At the r²SCAN+U level, rhombohedral Sr₂BiFeO₆ (space group R32) shows a formation energy of -2.16 eV per atom.
In the lab, BaBiBS4 (C2/m) shows a band gap of 2.34 eV (experimental value quoted from Geng et al.). At the hybrid DFT (HSE06) level, monoclinic BaBiBS₄ (space group P2₁/m) shows a calculated least direct gap of 2.38 eV.
According to r²SCAN+U fit to orders, Monte Carlo, monoclinic CrV₂SbO₈ (space group C2/m) (transition: Curie) has a Curie temperature by the fit to orders of 111 K.
According to DFT (PBE), Be5SiB3 (space group Imm2) has a bulk modulus of 157 GPa.
According to DFT (r2SCAN), hexagonal MoReB₄ (space group P6̄m2) has a formation energy of -0.40 eV per atom.
Measurements on ZrO2 (phase not stated) find a formation enthalpy of -1097 kJ/mol, or -3.79 eV/atom (298 K). At the DFT (r2SCAN) level, tetragonal zirconia (space group I4/mmm) shows a formation energy of -3.51 eV per atom.
According to DFT (PBE), GdFe2Ni3 (space group P6/mmm) has a volume of 14.3 Å³ per atom.
At the r²SCAN+U level, rhombohedral V₄O₇F₆ (space group R3) shows a magnetic moment of 0.00 μB per atom.
According to DFT (r2SCAN), orthorhombic Ti₂NbPt (space group Ama2) has a volume of 16.3 Å³ per atom.
According to PBEsol+DMFT at 600 K with a fixed double counting, paramagnetic, monoclinic MnB₃ (space group C2/m) (double counting: fixed, kelvin: 600) has a paramagnet's gap by DMFT of 0.0 eV, a mass enhancement by DMFT of 1.3, an electronic heat capacity coefficient γ by DMFT, per formula unit of 2.5 mJ/(mol K²), a paramagnet's largest lasting local moment along one axis by DMFT of 0.1 μB and a largest instantaneous local moment along one axis by DMFT of 1.83 μB.
According to r²SCAN+rVV10, orthorhombic Mn₅(NH₃)₂Se₅ (space group Imm2) has a volume of 17.3 Å³ per atom.
According to r²SCAN+rVV10 fit to orders, orthorhombic CsCoO₂ (space group P2₁2₁2₁) (transition: Néel) has a Curie-Weiss temperature by the fit to orders of -1230 K, a magnon bandwidth by the fit to orders of 140 meV and a magnon speed by the fit to orders of 46.0 km/s.
According to DFT (PBE), Cs3VO4 (space group Pmmn) has a volume of 24.4 Å³ per atom.
According to DFT (r2SCAN), tetragonal ScClF₂ (space group P4/mmm) has a magnetic moment of 0.00 μB per atom.
According to r²SCAN+rVV10, cubic Cs₆SbOBr (space group F4̄3m) has a calculated least direct gap of 0.23 eV.
At the r²SCAN+U level, hexagonal Ba₃Fe₂TeO₉ (space group P6₃mc) shows a largest altermagnetic splitting of 0.06 eV and a lead of the best altermagnetic order over the best other of 0.1 meV per magnetic atom.